RS-DDH gives ilmenite NbLiO3 a calculated minimum vertical band gap of 6.190 eV. In the lab, NbLiO3 (R3c) shows a smallest direct gap of 4.0 eV (single crystal, 298 K, direct transition).

PBEsol predicts that AlAsSSe3 in P1 has a m_h* (harmonic average over directions) of 0.764 mₑ.

SOGGA11 gives PdMnO4 in P2_1/c a total magnetic moment per atom of 0.00 Bohr magnetons per atom.

vdW-DF2 gives SrCa3Ir2Ag2N2 in Fmmm a formation energy from the elements of -0.84 eV atom⁻¹.

TASK gives ZnCaSiGeN4 in I-4 (+1% biaxial strain in the (001) plane) a calculated band gap of 3.44 eV.

HSE12s predicts that Ba2Pt2Pd2As3 in I-4m2 has a calculated band gap of 0.00 eV.

HSE06+D3(BJ) predicts that C10H4Br2N4S4 in P21/c (at 4 GPa) has a CBM effective mass of 1.34 mₑ.

PBEsol gives Pt2Ni3Pb4 in P3m1 (on the lattice of Pt2Ni3Sn4) a compression modulus of 178 GPa.

HSE06+D3(BJ) gives Se in C2221 (-3% uniaxial strain along [010]) a calculated minimum vertical band gap of 2.077 eV and a m_h* (harmonic average over directions) of 0.808 mₑ. Experiment gives unstrained Se (P3221) a smallest direct gap of 1.95 eV (at an unstated temperature). Experiment gives unstrained Se (trigonal, P3121) a hole mass of 1.4 m_e (density-of-states).

HSE06 predicts that SbInPAs in R3m has a calculated band gap of 0.00 eV.

LDA gives C24H16S2 in P21/c (at 0.5 GPa) a calculated minimum vertical band gap of 1.839 eV.

HSE06 gives ZnAs2 in Pa-3 (remark: doubtful: it includes the strain energy of another functional's geometry) a formation energy from the elements of 0.16 eV atom⁻¹. When ZnAs2 (P21/c) is measured, the formation enthalpy is -7.6 kcal/mol (298 K).